Ti₄CN₃ (P4/mmm, no. 123), +1% strain applied along the [001] axis by DFT-PBE → volume 10 Å³/atom
fluorite-type BaF₂ by DFT-PBE → volume 21 Å³/atom; vs measured: volume 19.86 Å³/atom (diffraction)
In2GaAsSb2 (C2/m), C2 order with 50% unlike pairs by vdW-DF-cx → volume 25 Å³/atom
Ge2Ga2S5 (P-3m1) by DFT (LDA) → volume 18 Å³/atom
SbVSe4 (P-6m2) by PBE+D3(BJ) → volume 22 Å³/atom
InGaSeTe (Ima2, no. 46) by DFT-PBE → volume 29 Å³/atom
NiCo₂S₄ (Fd3̄m, no. 227) by DFT-PBEsol → volume 14 Å³/atom
Nb₂CSn MAX phase (P6₃/mmc, no. 194) by SevenNet-0 (machine-learned potential) → volume 16 Å³/atom
Sr2Zr2TeSe5 (Amm2) by DFT-PBE → volume 30 Å³/atom
ordered Hf₀.₅Ti₁.₅N (Pmn2₁, no. 31), (001) in-plane biaxial strain of -2.4% by DFT (r2SCAN) → volume 13 Å³/atom
Mo5As4 (I4/m) by DFT-PBEsol → volume 17 Å³/atom
Ti₆Ni₇Ga₁₆ (Fm3̄m, no. 225), under an applied pressure of 3 GPa by PET-OMat-S (machine-learned potential) → volume 14 Å³/atom
In₄PAs₂Sb (R3m, no. 160), (0001) in-plane biaxial strain of +2% by GFN1-xTB (tight binding) → volume 30 Å³/atom
Sr₂ZrTiO₆ (Amm2, no. 38), under an applied pressure of 4 GPa by rigid-ion Morse (force field) (remark: doubtful) → volume 13 Å³/atom
CsTe₂O₆ (R3̄m, no. 166) by DFT-PBE → volume 16 Å³/atom; vs measured: volume 15.51 Å³/atom (110 K, diffraction)
rock-salt NbC (Fm-3m) by rSCAN → volume 11 Å³/atom; vs measured: volume 11.16 Å³/atom (diffraction)
NaLaPb₂O₆ (I4̄2m, no. 121) by DFT-PBE → volume 15 Å³/atom
TiSiO₄ (Cmmm, no. 65), +3% strain applied along the [001] axis by rigid-ion Morse (force field) → volume 9 Å³/atom
Pb₂ZrTiS₆ (Amm2, no. 38) by DFT-PBEsol → volume 24 Å³/atom
PbHfS₃ (Pnma, no. 62) by DFT-PBE → volume 25 Å³/atom; vs measured: volume 23.40 Å³/atom (diffraction)
Fe (Fm-3m) by PET-OMat-S (machine-learned potential) → volume 10 Å³/atom; vs measured: volume 11.58 Å³/atom (diffraction)
B1 CdS by DFT-PBE → volume 21 Å³/atom; vs measured: CdS (F-43m): volume 24.81 Å³/atom (diffraction)
orthorhombic TiNiSi (Pnma), +3% biaxial strain in the (100) plane by DFT-PBE → volume 14 Å³/atom; vs measured: unstrained TiNiSi (Pnma): volume 13.19 Å³/atom (diffraction)
ordered Si₀.₅Ge₀.₅ (Pmm2, no. 25) by GFN1-xTB (tight binding) → volume 23 Å³/atom